Simulation summary

compound	space group	case	method	calculated direct band gap [eV]	expt.
CaLaAlO$_{4}$	I4mm	+3% biaxial strain in the (110) plane	DFT-PBE	3.176	-
wurtzite InP	P63mc	-	GW (G0W0 from PBE)	0.976	InP (P63mc): band gap 1.42 eV (nanostructure, 300 K, photoluminescence)